Simulation summary

When GaAl3O6 (R-3) is calculated with DFT (PBE), the a is 4.925 angstrom, the c is 13.69 angstrom, the density ρ is 4.274 g/cm³, the mean nearest-neighbour distance is 1.879 angstrom, the min. Al–1NN distance is 1.854 angstrom and the maximum first-shell bond length around aluminum is 2.028 angstrom.
We ran DFT-LDA on CdAg2Sn (F-43m) (remark: doubtful) and found that its density of states within about 0.2 eV of the Fermi energy is 0.349 states/eV per atom.
When LaScSi2O7 (C2) (with the lattice vectors of LuScSi2O7) is calculated with DFT (PBE), the mean nearest-neighbour distance is 1.722 angstrom and the mean distance between the lanthanum site and the 6 closest atoms is 2.390 angstrom.
We ran DFT (PBE) on ZnSn2GeO4 (Cm) (-2.4% isotropic strain within the (100) plane) and found that its maximum first-shell bond length around zinc is 2.054 angstrom and its εzz (z normal to the (100) plane) is 0.492 %.
When lead zirconate titanate 50/50 (I4/m) is calculated with PBE+U, the electron effective mass m* is 0.29 m₀.
When CaFe2Si4O12 (C2) is calculated with r2SCAN meta-GGA, the total magnetic moment per atom is 0.00 Bohr magnetons per atom.
When Co3Pd2Ge2Si3 (Cmmm) (at 4 GPa) is calculated with DFT (PBEsol), the mean atomic volume is 12.6 Å^3/atom.
When hcp elemental thallium (-1% isotropic strain within the (0001) plane) is calculated with PET-OMAD-S (machine-learned potential), the mean atomic volume is 28.3 Å^3/atom. Experimentally, unstrained Tl (P63/mmc) has a volume of 28.57 Å³/atom (297 K, diffraction).